Simulation summary

Compound & Symmetry & System & Method & Remark & Result & experiment \\
\hline
Hf2CO & R-3m & Ti substituting for Hf, 1 in 14 & PBEsol & - & density of states within about 0.4 eV of the Fermi level 0.286 states/eV per atom & - \\
GaS & R3m & sheet, 2 layers & PBE0@PBE & - & theoretical band gap 3.5 eV & GaS (3-layer polytype, R3m): band gap 2.53 eV (nanostructure, optical) \\
YNbSi4 (010) surface & Amm2 & 7.3 Å film & PBE & - & mean distance to the nearest neighbour 2.551 Å; distance between the film's outermost nuclei 6.243 Å; shortest distance between two atoms 2.400 Å & - \\
Cs2FI & R-3m & (11-20) surface, 4.8 Å film & SevenNet-0 (machine-learned potential) & - & surface energy 0.0 J/m² & - \\
BiSb3S3Te3 & Cm & - & rev-vdW-DF2 & - & volume 29 Å³ per atom & - \\
AlB2-type ZrB2 & - & - & LDA & - & lattice constant a 3.129 Å; lattice constant c 3.480 Å; density 6.351 g/cm³; mean distance to the nearest neighbour 2.040 Å; shortest distance between two atoms 1.806 Å & a = 3.165, c = 3.52 Å (diffraction), density 6.1 g/cm³ (pore-free) \\
zinc-blende GaBi & F-43m & (110) surface, 6.7 Å film & PBEsol & - & surface energy 0.4 J/m² & - \\
2H-MoTe2 & - & bismuth replacing molybdenum (Bi_Mo), under -2% of biaxial strain in the (0001) plane, 1 in 8 & PBE & - & theoretical gap between filled and empty levels 0.000 eV & - \\
Ga4Se3S & P3m1 & antimony replacing selenium (Sb_Se) (site 2 of 3), 1 in 12 & PBE+D3(BJ) & - & lattice constant a 3.749 Å; lattice constant c 15.76 Å; mean distance from the doped site to its 3 nearest neighbours 2.612 Å; change in volume per atom 0.978 % & - \\
FeNiB2 & Amm2 & - & CHGNet 0.3.0 (machine-learned potential) & - & volume 8 Å³ per atom & - \\
Ta2TiC3 & P-3m1 & - & PET-MAD-S 1.6 (machine-learned potential) & - & formation energy -0.9 eV per atom & - \\
3R-NbSe2 & R3m & sheet, 3 layers & rev-vdW-DF2 & - & cleavage energy 0.4 J/m² & - \\
NiClI & R3m & two-dimensional crystal, 1 layer & LDA & - & net magnetic moment 0.6 μB per atom & - \\
CaSnO3 & R-3 & - & r2SCAN & - & volume 13 Å³ per atom & volume 13.29 Å³/atom (diffraction) \\
cristobalite-type BPO4 & I-4 & Cd substituting for B, 1 in 5 & PBE & - & theoretical widest gap near the Fermi level 5.083 eV; theoretical gap between filled and empty levels 0.000 eV & - \\
cubic antiperovskite Sr3PbO & - & - & PBE & - & highest zone-centre vibration of the computed cell 225.7 cm⁻¹ & - \\
Ta2NbGe6 (001) surface & C222 & 6.8 Å film & PET-OMAD-S (machine-learned potential) & - & surface energy 1.8 J/m² & - \\
ZnCdSn2O6 & R3 & - & r2SCAN & doubtful: it includes the strain energy of another functional's geometry & energy of mixing from CdSnO3 and ZnSnO3 in the R-3 structure 9.918 meV/atom & - \\
GaTe & R3m & - & rev-vdW-DF2 & - & lattice constant a 4.109 Å; lattice constant c 25.16 Å; density 5.345 g/cm³; mean distance to the nearest neighbour 2.572 Å; mean spacing of the layers 8.386 Å & GaTe (monoclinic, C2/m): density 5.44 g/cm³ \\
Ge2Si (100) surface & Imma & 7.9 Å film, hydrogen-capped & PBEsol & - & ionization potential 4.5 eV & - \\
SnCuO2 & P4mm & two-dimensional crystal, 3 layers & PBE+D3(BJ) & - & mean distance to the nearest neighbour 2.030 Å; height between the outermost atoms 9.953 Å; mean spacing of the layers 4.213 Å & - \\
quartz (SiO2) & P3221 & (0001) surface plane, 9.1 Å film & WC & - & electron affinity 4.8 eV & SiO2 (amorphous): electron affinity 0.9 eV (298 K) \\
Nb3Al5 & Pmmm & neutral Al vacancy (site 1 of 4), 32-atom cell, Nb-rich & PET-OMAD-S (machine-learned potential) & - & formation energy 2.1 eV & - \\
Sc3InGa2N6 & C2/m & - & PBEsol & doubtful: it includes the strain energy of another functional's geometry & formation energy -1.2 eV per atom & - \\